Calculated properties

In experiments on Br3 Cs1 Hg1 (trigonal noncentrosymmetric, P32), the band gap is 3.0 eV (powder, UV-vis diffuse reflectance).
Task: estimate the r2SCAN with spin–orbit coupling result for Br3 Cs1 Hg1 (space group #15).
Answer: r2SCAN gap with the coupling 1.47 eV

Q: What does r²SCAN give for Sc3RuGe3 (space group C2/m)?
A: The states at the Fermi level is 0.41 per eV per atom.

Q: What does r2SCAN+U give for Ca1 Cu3 Ga2 O12 Ru2 (space group #12)?
A: The electrons per atom (filled shells, Ru 4d) is 5.6, the band centre from the valence band top (filled shells, Ru 4d) is -4.35 eV, the electrons per atom (filled shells, O 2p) is 5.0 and the band centre from the valence band top (filled shells, O 2p) is -3.56 eV.

Q: What does r2SCAN+rVV10 give for C12H18N4O6U (space group #2)?
A: The energy above hull is 161 meV/atom, the cohesive energy is 4.87 eV/atom, the density is 2.37 g/cm³ and the formation energy with spin-orbit coupling is -0.557 eV/atom.

Task: estimate the r2SCAN+rVV10 result for I1 Se4 Tc3 (space group #14).
Answer: mean Bader basin volume (Tc) 13.6 Å³, mean Bader basin volume (Se) 28.6 Å³ and mean Bader basin volume (I) 44.2 Å³

Q: What does HSE06 give for In1 Mn2 Na3 S6 (space group #2)?
A: The theoretical band gap is 1.61 eV.

Task: estimate the r²SCAN result for Ca3Ni2Si4 (space group C2/m).
Answer: mean Bader basin volume (Ca) 13.9 Å³, mean Bader basin volume (Ni) 20.8 Å³ and mean Bader basin volume (Si) 23.5 Å³

Q: What does HSE06 give for Cs2GdTbTe4 (space group P-3m1) (remark: 4f levels left out)?
A: The theoretical band gap is 1.94 eV.